Al₄BP₅ (#119) by GFN1-xTB (tight binding) -> lowest q = 0 optical phonon frequency ν_opt (minus sign if imaginary) 87.30 1/cm
Au₅Os₄ (#139) by PBEsol -> B_0 242 GPa
Al₂Mg₃Pd₄ (#164), fixed Mg₃Pd₄Hg₂ cell by r2SCAN (remark: doubtful) -> average DOS within approximately ±0.2 eV of the Fermi level 0.354 states/eV per atom
Ag₃AlLa₂ (#69) by r2SCAN+rVV10 -> volume per atom 24 Å3/atom
Ga₅PtRu₄ (#123) by HSE06 -> B_0 222 GPa
Fe₂Mn (#12) by PBEsol -> minimum distance from Mn to its nearest neighbors 2.441 Å, maximum distance from Mn to its first-shell neighbors 2.457 Å
GeO₆Si₂ (#21) by PBEsol -> electron band mass 0.54 mₑ
CCuNO (#11) by LDA (remark: doubtful: it includes the strain energy of another functional's geometry) -> ΔE_f -0.4 eV/atom
GeO₄Sc₂ (#166), pressure: 1.5 GPa by r2SCAN -> ΔV/V -3.412 %
Ni₄Pd₃Pt (#139) by PBEsol -> volume per atom 13 Å3/atom
Gd2NiAl4Si2 (I4/mmm) by PBEsol -> ΔE_f -0.7 eV/atom
C₁₀H₂₄Cu₂N₄O₈ (#2) by LDA (remark: not the ground state) -> computed lowest direct bandgap 0.690 eV
Co₂Ni₅Sn (#139), pressure: 5 GPa by HSE03 -> average DOS within approximately ±0.2 eV of the Fermi level 0.397 states/eV per atom, spin polarization near the Fermi level -38.12 %, highest spin magnetic moment among all atomic sites 2.237 Bohr magnetons
Cd₃Mg₂O₆Zn (#10), under uniaxial strain of -0.5% in the [010] direction by r2SCAN -> E(ε) − E(0) 0.198 meV per atom, uniaxial stress (tension positive) -0.914 GPa
COTe (#160), under uniaxial strain of -1% in the [112̄0] direction by r2SCAN+D3(BJ) (remark: doubtful: the differences between the cells may be largely numerical noise or rounding; without LO-TO splitting) -> ω_max(Γ) 1974 1/cm
Fe₅GeW₄ (#123) by LDA -> average DOS within approximately ±0.2 eV of the Fermi level 0.981 states/eV per atom, spin polarization near the Fermi level 46.61 %, highest spin magnetic moment among all atomic sites 1.647 Bohr magnetons
AuIn (#62), under uniaxial strain of +3.6% in the [100] direction by PBEsol -> average DOS within approximately ±0.2 eV of the Fermi level 0.309 states/eV per atom, uniaxial stress (tension positive) 0.345 GPa
C₁₃H₁₂N₂O₂ (#2), +0.8% biaxial strain parallel to (001) by rVV10 -> computed lowest direct bandgap 2.213 eV
CdO₃Ti (#62) by MACE-MPA-0+D3(BJ) (machine-learned potential) -> G_VRH 87.09 GPa, modulus of elasticity (Hill average) 227.5 GPa, Poisson's ratio (Voigt–Reuss–Hill average) 0.306, longitudinal sound speed in the polycrystalline material 7.084 km s⁻¹, transverse acoustic velocity v_T in polycrystalline form 3.743 km s⁻¹, θ_D^el 558.0 K; vs observed: shear modulus 98 GPa (perovskite, isotropic aggregate value), longitudinal speed of sound 7.36 km/s (perovskite structure, polycrystal, bulk density 6.11 g/cm3), transverse speed of sound 3.94 km/s (perovskite structure, polycrystal, bulk density 6.11 g/cm3)
zinc-blende CdSe (F-43m) by r2SCAN -> volume per atom 29 Å3/atom; vs observed: CdSe (P63mc): volume 28.05 Å³/atom (diffraction)
LaMnRuP2 (C2) by r2SCAN -> computed band gap 0.0 eV
CPTa₃ (#63) by SevenNet-l3i5 (machine-learned potential) (remark: without LO-TO splitting) -> ω_max(Γ) 654 1/cm
Al₂Ir₂MnPdTi₂ (#115), +2.4% equibiaxial strain in (001), other strain components zero by r2SCAN -> average DOS within approximately ±0.2 eV of the Fermi level 0.329 states/eV per atom, mean in-plane stress σ_∥ (positive = tensile) 10.15 GPa
Cr₂HfIn (#123) by r2SCAN (remark: not the ground state) -> volume per atom 17 Å3/atom
CoNi₅Pt₂ (#139), under uniaxial strain of +1.5% in the [001] direction by LDA -> computed band gap 0.0 eV
AlCu₃Ti (#160), R3m atomic arrangement with 50% mixed pairs by PBEsol -> volume per atom 13 Å3/atom
Al₆CuIr₂Pt₃ (#65) by vdW-DF-C09 -> ΔE_f -0.8 eV/atom
BiNi8CuSn2 (P3m1) by r2SCAN+rVV10 -> ΔE_f 0.0 eV/atom
CSe2 (P42/mnm), at 1 GPa by r2SCAN+D3(BJ) (remark: doubtful) -> electron band mass 0.81 mₑ
CoPt2PdSi4 (Pm) by PBEsol -> volume per atom 14 Å3/atom
SnZrSe2Te2 (Cm), -1.2% biaxial strain in the (100) plane by rev-vdW-DF2 -> computed band gap 0.0 eV
MgCd2HgS4 (I-42m), +1.6% uniaxial strain along [100] by PBE0-1/3 -> strong-absorption onset (α = 10 μm⁻¹) 4.094 eV, reflectance at 589 nm 14.21 %, index of refraction n for 589 nm light 2.210, extinction coefficient k at 589 nm 0.000, index of refraction n for 193 nm light 2.358, extinction coefficient k at 193 nm 0.686